Computed values

## Ag2 Ga1 In1 O4 (P2/c, no. 13), superlattice with a 2 + 2 repeat
WC results
calculated electronic band gap: 0.4 eV

## Cd1 K1 O2 Rb1 (I4mm, no. 107)
HSE03 results
calculated electronic band gap: 2.7 eV

## gallium(II) selenide, 2D sheet, double layer, interlayer rotation 180°, Se over a subsurface Se site
HSEsol results
calculated electronic band gap: 2.2 eV

## Ca2 Ge1 Lu1 N1 (P4/mmm, no. 123)
PBEsol results
calculated electronic band gap: 0.0 eV

## C1 Ca3 Mg1 (Pm-3m, no. 221)
HSE06 results
calculated electronic band gap: 0.0 eV

## Cd4 Hg1 Mg1 Se4 Te2 (Pmm2, no. 25), superlattice with a 1 + 1 repeat
PBEsol+D3 results
calculated electronic band gap: 0.5 eV

## A15 Ti$_{3}$Au
HSE06 results
calculated electronic band gap: 0.0 eV
measured: band gap = 0 eV (A15, a metal, no gap)

## La1 O1 S1 (Cmce, no. 64)
PBEsol results
calculated electronic band gap: 1.4 eV
measured: optical gap = 2.56 eV (the onset of absorption within the sulphur pairs, at an unstated temperature, by diffuse reflectance, on a powder)

## Ag1 Bi1 (Pmma, no. 51)
LDA results
calculated electronic band gap: 0.0 eV
measured: Ag1 Bi1 (phase not stated): band gap = 0 eV (a metal, no gap)

## Ag2 Mg3 Sr1 (P6/mmm, no. 191)
PBEsol results
calculated electronic band gap: 0.0 eV

## Ge3 Y1 (Cmcm, no. 63)
TASK results
calculated electronic band gap: 0.0 eV

## Co1 Ge1 Ti1 (Pnma, no. 62)
HSEsol results
calculated electronic band gap: 0.0 eV